Formula & Symmetry & Case & Theory & Remark & Result & expt. \\
\hline
orthorhombic CoNi$_3$Si$_8$ & Pmmm & neutral B$_\text{i}$, 24-atom host supercell & DFT (PBE) & - & average DOS within approximately ±0.4 eV of the Fermi level 0.264 states/eV per atom & - \\
tetragonal thallium tetrafluoroaluminate & I4/mcm & - & DFT (PBE) & - & cell length a 5.189 angstrom; cell length c 12.99 angstrom & a = 5.142, c = 12.807 Å (diffraction) \\
AuCu I (110) surface & - & d$_{slab}$ = 12.1 Å & PBE+D3(BJ) & doubtful: it includes the strain energy of another functional's geometry & surface formation energy 1.8 J/m2 & - \\
MnCoNi6 & P4/mmm & - & PET-OMat-S (machine-learned potential) & - & arithmetic mean of the Voigt and Reuss shear moduli 91.13 GPa; Hill-averaged Young's modulus 234.1 GPa; C$_{11}$ 253.1 GPa; C$_{12}$ 144.7 GPa; C$_{13}$ 145.2 GPa; C$_{33}$ 251.9 GPa & - \\